{"compound": "InAlS3", "space_group": "P61", "system": "(10-10) surface", "method": "DFT-r2SCAN", "ionization potential [eV]": 6.4}
{"compound": "hexagonal Zr5As3O(10-11) surface", "space_group": "No. 193", "method": "DFT-PBEsol", "surface energy [J/m²]": 1.6}
{"compound": "orthorhombic CuLu2CsTeSe3", "space_group": "No. 36", "method": "r2SCAN+rVV10", "formation energy [eV per atom]": -1.5}
{"compound": "cubic In8BiAg7Cs16Cl48", "space_group": "No. 225", "method": "DFT-r2SCAN", "bulk modulus [GPa]": 30}
{"compound": "rhombohedral In4CdP4S", "space_group": "No. 160", "method": "HSE06+D3", "calculated least direct gap [eV]": 1.44, "calculated band gap with spin-orbit coupling [eV]": 1.39, "density [g/cm³]": 4.89, "energy above competing phases [meV/atom]": 11}
{"compound": "tetragonal TlLiO2", "space_group": "No. 141", "method": "r2SCAN+rVV10", "volume [Å³ per atom]": 12}
{"compound": "Ag2HgGeTe4", "space_group": "I-42m", "method": "r2SCAN+rVV10", "formation energy [eV per atom]": -0.1}
{"compound": "orthorhombic Sb4TeSe5(0 1 0) surface", "space_group": "No. 31", "method": "r2SCAN+rVV10", "surface energy [J/m²]": 0.2}
{"compound": "orthorhombic W2TaAl2LiN6(0 0 1) surface", "space_group": "No. 36", "method": "DFT-r2SCAN", "remark": "perhaps lowered by a distortion", "surface energy [J/m²]": 2.2}
{"compound": "trigonal Hf2C", "space_group": "No. 164", "method": "DFT-r2SCAN", "net magnetic moment [μB per atom]": 0.0}
{"compound": "BiSe", "space_group": "Cmcm", "method": "r2SCAN+rVV10", "volume [Å³ per atom]": 27, "observed": "BiSe (Fm-3m): volume 26.87 Å³/atom (diffraction)"}
{"compound": "orthorhombic TaRb3Te4", "space_group": "No. 62", "method": "r2SCAN+rVV10", "calculated band gap [eV]": 1.8}